1. tetragonal strontium magnesium molybdate, uniaxially strained by +2.4% along [100]: PET-OMat-S (machine-learned potential) average volume per atom 12.8 Å^3/atom [lab value: unstrained Sr2MgMoO6 (P-1): volume = 12.29 Å³/atom (diffraction)]
2. hafnium diselenide in Fm3̄m, no. 225: PBE+D3(BJ) average volume per atom 22.8 Å^3/atom
3. LaSi2TaO8 in I-4m2: r²SCAN+D3(BJ)-ATM average volume per atom 11.7 Å^3/atom
4. ScSi₂NbO₈ in I4̄m2, no. 119: MACE-MPA-0 (machine-learned potential) average volume per atom 10.8 Å^3/atom
5. Heusler VCo₂Si: RPBE average volume per atom 11.7 Å^3/atom
6. InGaAl6N8 in C2/m: SCAN average volume per atom 9.0 Å^3/atom
7. rhombohedral perovskite lanthanum gallate: PBE average volume per atom 12.2 Å^3/atom [lab value: volume = 11.91 Å³/atom (diffraction)]
8. PdCo₃ in Imm2, no. 44, -1.2% (010) biaxial strain: MEAM (force field) average volume per atom 12.2 Å^3/atom
9. Ga₄CaO₇ in C2/c, no. 15, -1% (001) biaxial strain: PET-OMAD-S+D3(BJ) (machine-learned potential) average volume per atom 13.1 Å^3/atom [lab value: unstrained Ga4CaO7 (C2/c): volume = 13.36 Å³/atom (diffraction)]
10. Zr₃HfS₈ in P4̄m2, no. 115: PBEsol average volume per atom 19.9 Å^3/atom
11. Sn₅Si₁₁ in Pm, no. 6: r²SCAN average volume per atom 24.2 Å^3/atom
12. yttrium scandate in R3̄c, no. 167: r²SCAN average volume per atom 12.4 Å^3/atom
13. La2TiMnO6 in P4/mmm: CHGNet 0.3.0 (machine-learned potential) average volume per atom 12.6 Å^3/atom
14. WZ indium arsenide: PBEsol average volume per atom 28.2 Å^3/atom [lab value: InAs (F-43m): volume = 27.79 Å³/atom (diffraction)]
15. BiAu₂ in P6₃/mmc, no. 194: PBE+D3 average volume per atom 21.8 Å^3/atom [lab value: BiAu2 (Fd-3m): volume = 20.87 Å³/atom (diffraction)]
16. NiCo₂Fe₃ in P4/mmm, no. 123: PBE average volume per atom 11.6 Å^3/atom
17. beta1-trinickel silicide: LAK average volume per atom 10.8 Å^3/atom
18. gadolinium zirconate in Fd3̄m, no. 227: PBE+U average volume per atom 13.7 Å^3/atom
19. Al₂CoRu in I4/mmm, no. 139, uniaxially strained by +2% along [100]: SCAN average volume per atom 12.4 Å^3/atom
20. cubic boron nitride, at a pressure of 4.5 GPa: GFN1-xTB (tight binding) average volume per atom 5.8 Å^3/atom [lab value: BN (F-43m) at ambient pressure: volume = 5.91 Å³/atom (diffraction)]
21. Al₄P₃As in I4̄2m, no. 121, -1% (001) biaxial strain: PBEsol average volume per atom 20.8 Å^3/atom
22. Zn₃Rb₂N₂Te in P6/mmm, no. 191: MACE-MPA-0 (machine-learned potential) average volume per atom 27.5 Å^3/atom
23. GeBiGaS₄ in I4̄m2, no. 119: PET-OMat-S (machine-learned potential) average volume per atom 22.3 Å^3/atom
24. Sr₂Ag₂AsPb in P6̄m2, no. 187: PBE average volume per atom 28.7 Å^3/atom